Calculated properties

- HfSnS₄ (C2/m), two-dimensional crystal, 1 ML: LDA ionization potential 6.70 eV
- BaAg₂SnSe₄ (I222), (001)-oriented surface, 4.3 Å slab: HSE06@PBE ionization potential 6.29 eV
- AlInGa₄As₆ (Cm), (010)-oriented surface, 18.2 Å slab: LDA ionization potential 5.10 eV
- BeZn₂S₃ (P3m1), (112̄0)-oriented surface, 5.5 Å slab: r²SCAN ionization potential 6.45 eV
- orthorhombic BaI₂, (001)-oriented surface, 10.6 Å slab: r²SCAN ionization potential 6.92 eV
- Pb₃C₂Ge (P3m1), (112̄0)-oriented surface, 5.9 Å slab: PBEsol ionization potential 4.11 eV
- GaS, two-dimensional crystal: PBE ionization potential 6.37 eV
- TiO2, (100) film, about 12 Å thick: PBEsol ionization potential 6.08 eV
- cuprite Cu₂O, (111)-oriented surface, 9.8 Å slab: PBE+D3(BJ) ionization potential 4.81 eV [expt.: ionisation energy = 5.78 eV ((111) face, 90 K, 6 eV laser photoemission)]
- Si (C2/m), (110)-oriented surface, H-terminated 13.9 Å slab: r²SCAN ionization potential 4.84 eV
- theta-Al2O3 (C2/m), (100) surface, 17.4 Å film: PBEsol ionization potential 6.88 eV
- rocksalt MgO, (110)-oriented surface, 9.0 Å slab: PBE ionization potential 4.67 eV [expt.: MgO (Fm-3m): ionisation energy = 6.7 eV (MIES)]